DFT results

## ZrZnP in P31m, S substituting for P (next to 3 Zn and 6 Zr), 1 in 9
DFT (PBE) results
a-axis length: 6.772 Å
unit-cell parameter c: 3.682 Å
⟨d⟩ from the doped site to its 9 NNs: 2.728 Å
volumetric strain based on volume per atom: 0.501 %

## Pb3 S2 Se1 in I4/mmm, #139
DFT (PBEsol) results
Hill shear modulus: 31.89 GPa
polycrystalline Young's modulus (Hill): 80.92 GPa
single-crystal elastic constant C11: 99.34 GPa
single-crystal elastic constant C12: 61.13 GPa
single-crystal elastic constant C13: 14.45 GPa

## Br1 P1 Ti1 in Pmmn, #59, two-dimensional crystal, 1 ML
PET-OMAD-S (machine-learned potential) results
remark: doubtful: it includes the strain energy of another functional's geometry
enthalpy of formation: -1.01 eV per atom

## SrAlGe in P-6m2, (11-20) surface, 8.7 Å film
r2SCAN meta-GGA results
remark: doubtful: it includes the strain energy of another functional's geometry
surface formation energy: 0.87 J/m²

## Cd1 Cl8 Mg2 Zn1 in P1̄, #2
MACE-MPA-0+D3(BJ) (machine-learned potential) results
enthalpy of formation: -1.68 eV per atom

## Al1 Ga1 In3 N6 Sc1 in Cm, #8
rSCAN results
remark: doubtful: it includes the strain energy of another functional's geometry
mixing enthalpy with respect to Cm In₃GaAl₂N₆ and Cm In₃GaSc₂N₆: 15.15 meV atom⁻¹

## Al2B3N5 in R3m, neutral B vacancy (site 3 of 3), 40-atom cell, from the pure elements
rSCAN results
remark: doubtful: it includes the strain energy of another functional's geometry
E_form: 6.71 eV

## BaCaCu4O4 in I-4m2
r2SCAN meta-GGA results
density: 5.494 g cm⁻³
average distance from each atom to its closest neighbor: 1.958 Å
a-axis length: 5.551 Å
unit-cell parameter c: 9.724 Å
mean bond length at the Ca site for 2-fold coordination: 2.283 Å
mean bond length at the Ba site for 2-fold coordination: 2.583 Å

## trigonal Se in P3₁21, #152, neutral Liᵢ defect, 27-atom supercell at +3% (0001) epitaxial strain
rVV10 results
displacement d_max of the most displaced host atom: 0.255 Å

## Bi2 Ge1 Se2 Te2 in R3m, #160, two-dimensional crystal, 2-layer
rev-vdW-DF2 results
average distance from each atom to its closest neighbor: 2.944 Å
vertical height h between the lowest and highest atoms: 24.37 Å
average spacing between adjacent layers: 13.64 Å

## C1 Ca1 F1 K1 O3 in P6̄m2, #187
DFT (PBE) results
a-axis length: 5.160 Å
unit-cell parameter c: 4.503 Å
lab value: a = 5.101, c = 4.455 Å (295 K, diffraction)

## zinc-blende InP in F-43m, (110) surface, 10.5 Å film
DFT (PBE) results
valence band maximum below the vacuum level: 5.18 eV
lab value: ionisation energy 5.85 eV ((110) face, photoemission)

## (010) Ni2 Pd4 Si3 surface in Amm2, #38, film thickness 10.6 Å
DFT (PBE) results
theoretical bandgap energy: 0.00 eV

## Ge1 O8 Si2 Sn1 in P1, #1
SevenNet-l3i5 (machine-learned potential) results
Hill shear modulus: 13.17 GPa
polycrystalline Young's modulus (Hill): 33.45 GPa
frequency of the highest optical mode at Γ in the computed cell: 1092 cm^-1
mixing enthalpy with respect to Cc GeSiO₄ and Cc SnSiO₄: -2.075 meV atom⁻¹
Poisson's ratio ν_H in the Hill approximation: 0.270
polycrystalline longitudinal sound velocity: 4.070 km s⁻¹

## Ge1 Se8 Sn3 in P2/m, #10
MACE-MPA-0+D3(BJ) (machine-learned potential) results
atomic volume: 24.8 Å³ per atom

## Cd1 O2 Zn1 in P3m1, #156, Sn_{Cd} defect (site 2 of 2), 1 of 8 replaced
DFT (PBEsol) results
a-axis length: 3.364 Å
unit-cell parameter c: 11.26 Å
⟨d⟩ from the doped site to its 4 NNs: 2.017 Å
volumetric strain based on volume per atom: -0.234 %

## (001) O4 Ti1 W1 surface in P2₁/c, #14, film thickness 9.8 Å
DFT (PBEsol) results
electron affinity χ: 4.69 eV

## Ge1 Pd1 Pt1 Si1 in P2₁/m, #11, Cu_{Pt} defect, 12.5% Cu-doped
DFT (PBE) results
a-axis length: 5.712 Å
b-axis lattice constant: 3.607 Å
unit-cell parameter c: 6.193 Å
⟨d⟩ from the doped site to its 10 NNs: 2.727 Å
volumetric strain based on volume per atom: -0.390 %

## Al8 As3 P1 Sb4 in R3m, #160
MACE-MPA-0 (machine-learned potential) results
Hill shear modulus: 28.24 GPa
polycrystalline Young's modulus (Hill): 73.64 GPa
single-crystal elastic constant C11: 104.4 GPa
single-crystal elastic constant C12: 41.35 GPa
single-crystal elastic constant C13: 38.79 GPa
single-crystal elastic constant C33: 116.4 GPa

## Ca3NAs in Pnma
HSE06 hybrid DFT results
theoretical bandgap energy: 1.68 eV

## Al2 As3 Ga4 P3 in P1, #1
DFT (PBEsol) results
enthalpy of formation: -0.40 eV per atom

## Al9 Nb2 Ti1 in C2/m, #12, neutral V_{Al} defect (site 2 of 5), 36-atom host supercell, chemical potentials taken from the elemental phases
MACE-MPA-0 (machine-learned potential) results
E_form: 2.13 eV

## (112̄0) Al3 As2 Sb1 surface in P3m1, #156, film thickness 4.1 Å
DFT (PBE) results
electron affinity χ: 3.71 eV

## (001) rock-salt InN surface, film thickness 7.0 Å
DFT (PBE) results
remark: doubtful: it includes the strain energy of another functional's geometry
surface formation energy: 0.77 J/m²